Simulation summary

We ran RPBE+U on OZn (P42/mmc) (remark: doubtful) and found that its mean density of states in a window of roughly ±0.2 eV centred on EF is 0.019 states/eV per atom.
We ran LDA (VWN) on CrI2P2W (P-6m2) (at the lattice parameters of WMoP2I2) (remark: doubtful) and found that its mean density of states in a window of roughly ±0.2 eV centred on EF is 0.699 states/eV per atom.
As measured, unstrained FeS2 (Pa-3) has a static permittivity of 24.11. When marcasite FeS2 (+3% biaxial strain parallel to (001)) is calculated with PBE (remark: doubtful), the εs is 30.
We ran GFN1-xTB (tight binding) on InAl2P2As (Imm2) and found that its mean atomic volume is 23 Å^3/atom.
We ran LDA on CuO2Pb (P4mm) and found that its stiffness matrix element C13 is 33.14 GPa, its stiffness matrix element C33 is 36.32 GPa, its stiffness matrix element C44 is 16.25 GPa and its isotropic Poisson ratio (VRH) is 0.293.
Experimentally, AgGaS2 (I-42d) has a formation enthalpy of -302.8 kJ/mol (298 K, EMF). When AgGaS2 (Pmn21) is calculated with PBEsol, the heat of formation is -0.4 eV/atom.
When C2N2Nb3Ta (Pmm2) (+1.5% biaxial strain parallel to (001)) is calculated with BLYP, the mean atomic volume is 12 Å^3/atom.
When NaCrP2S7 (C2) is calculated with HSE06, the maximum local spin moment is 3.003 Bohr magnetons.
We ran PBE on Au7Ca6Ni (R-3) and found that its magnetization M is 0.0 Bohr magnetons per atom.
We ran PBEsol on ordered GaP0.5As0.5 (P3m1) and found that its effective mass of electrons is 0.08 m_0.
When NbO6Pb2Sn (P4/mmm) (external pressure of 10 GPa) is calculated with LDA, the calculated band-gap energy is 0.0 eV.
We ran SCAN on CdLi2Si (P-6m2) and found that its heat of formation is 0.3 eV/atom.